Computed values

B3PW91 predicts that lapieite (CuNiS3Sb) has a calculated band gap of 1.75 eV. HSE06 gives In5S4Si [I4/m, No. 87] (in the Sc5SiS4 lattice) a calculated band gap of 0.00 eV. r2SCAN+D3(BJ) predicts that γ-gallium(II) selenide has a calculated band gap of 1.44 eV. Experimentally, it has a band gap of 2.0 eV. HSE06 predicts that ordered Mg0.25Hg0.5Zn0.25Te [Pmm2, No. 25] (-3% [001] uniaxial strain, lateral dimensions fixed) has a calculated band gap of 1.25 eV. HSE06 gives B2GaN2P [P3m1, No. 156] a calculated band gap of 1.32 eV. r2SCAN+D4 predicts that La2STe2 [R-3m, No. 166] (ε_biax = -1.5% in the (0001) plane) has a calculated band gap of 1.28 eV. r²SCAN predicts that Pb5S6Sn [C2/m, No. 12] has a calculated band gap of 0.42 eV. r2SCAN+D3(BJ) gives C6H8Cl6Cu2N4 [P-1, No. 2] (under biaxial strain of -2.4% in the (001) plane, other dimensions fixed) (remark: not the ground state) a calculated band gap of 0.80 eV. r²SCAN gives ordered MgSnSb0.5P0.5As [P1, No. 1] a calculated band gap of 0.87 eV. DD-r2SCANH gives ordered Mg0.5Zn0.5S0.5Se0.5 [Pm, No. 6] (ε_biax = +0.8% in the (001) plane) a calculated band gap of 3.72 eV. HISS gives sodium phosphide [Pm-3m, No. 221] a calculated band gap of 1.08 eV. HSE06 gives hexagonal C40 titanium disilicide a calculated band gap of 0.00 eV. As measured, TiSi2 (Fddd) has a band gap of 0 eV (a metal, no gap).